Computed values

formula  space group  system  observed  theory  remark  result
Sn3V2O8  -  sheet  -  PBE  -  orientationally averaged effective hole mass (harmonic average) 1.375 m0
WSe₂  -  free-standing 2D crystal  -  LAK  -  CBM depth below vacuum 3.64 eV
HfV₄N₅  I4/m  -  -  PET-OMat-S (machine-learned potential)  -  elastic stiffness constant C44 107.8 GPa; Poisson's ratio (Hill) 0.260; speed of sound (longitudinal, polycrystalline) 7.541 km/s; aggregate shear-wave velocity VS 4.294 km/s; elastic-constant Debye temperature TD 669.4 K
In₄Se₃S  P3m1  -  -  PBE+D3(BJ)  -  electron effective mass m* 0.08 m0
Mg₄ZnO₅  I4/m  -  -  revTPSS  -  calculated smallest direct gap 3.949 eV
perovskite RbMnF₃  -  -  -  BLYP+U  -  maximum spin magnetic moment on a single atom 4.627 μB
tetragonal SnTiO₃  -  -  -  HSE06  -  calculated smallest direct gap 3.267 eV
In₂CS  P3m1  -  -  PBEsol  -  average volume per atom 20.6 Å³/atom
Co₃Ag₃Sn₂  Pmm2  (100) biaxial strain, ε = +2%  -  PBE  -  length of lattice vector a 4.388 Å; unit-cell parameter b 5.874 Å; unit-cell edge length c 5.208 Å; calculated density 9.128 g/cm³; average nearest-neighbor distance ⟨dNN⟩ 2.652 Å; minimum first-shell coordination distance d_min of Sn 2.689 Å
Al₄Se₃S  P3m1  -  -  LDA  -  enthalpy of formation -0.78 eV/atom
Ga4B3P7  Cm  -1.5% uniaxial strain along [001]  -  PBE  -  longest Ga bond length in the first coordination shell 2.397 Å; mean lateral strain ε_lat 0.246 %
2H-SiC  P63mc  -  SiC (3-layer polytype, F-43m): highest zone-centre phonon = 795 cm⁻¹ (Raman)  PBE  without LO-TO splitting  highest Γ-point phonon frequency 815 cm-1
Hf₂Ti₅N₇  Immm  -  -  PBEsol  -  length of lattice vector a 3.041 Å; unit-cell parameter b 4.312 Å; unit-cell edge length c 21.24 Å; calculated density 8.279 g/cm³; average nearest-neighbor distance ⟨dNN⟩ 2.122 Å; minimum first-shell coordination distance d_min of Hf 2.156 Å
MgZnGa₄O₈  F4̄3m  -  -  SevenNet-0 (machine-learned potential)  -  VRH shear modulus G 64.03 GPa; Hill-averaged Young's modulus 169.6 GPa; elastic stiffness constant C11 209.8 GPa; elastic stiffness constant C12 136.2 GPa; elastic stiffness constant C44 92.83 GPa; Poisson's ratio (Hill) 0.324
SrAgAs  P6₃/mmc  under uniaxial strain of -2.4% in the [11̄00] direction  -  WC  -  calculated VBM–CBM gap 0.00 eV
YAg₂ScH₈  I4̄  -  -  PBEsol  -  electron effective mass m* 0.44 m0
B2 IrAl  Pm3̄m  pressure: 7.5 GPa  -  SCAN  -  electronic DOS in a window of about ±0.2 eV centered on the Fermi energy 0.199 states/eV per atom; average vF 4.884 10⁵ m/s
Ta2O5  C2/m  -1% biaxial strain in the (001) plane  -  optB88-vdW  -  electron effective mass m* 0.46 m0
Ca₂SbPO₆  Fm3̄m  pressure: 4 GPa  -  MACE-MPA-0 (machine-learned potential)  without LO-TO splitting  highest Γ-point phonon frequency 838 cm-1
SnTeO₄  Cmmm  -  -  GW (G₀W₀@PBE)  -  calculated VBM–CBM gap 1.31 eV
Li₂CoMnO₄  I4̄m2  -  -  PBE+U  -  net magnetization 0.93 μB per atom
Cs2AgAsCl6  P4/mmm  -  -  PET-MAD-S 1.6 (machine-learned potential)  without LO-TO splitting  highest Γ-point phonon frequency 246 cm-1
Co₅Ge₂Si₃  C2/m  -  -  r²SCAN  doubtful: it relaxed to a cell whose proportions differ from the given one's by over 8%  enthalpy of formation -0.14 eV/atom
HfZrO₄  P4̄m2  -3% biaxial strain parallel to (001), zero out-of-plane strain  -  r²SCAN  -  E_strained − E_unstrained 43.66 meV/atom; average in-plane stress (tensile positive) -21.84 GPa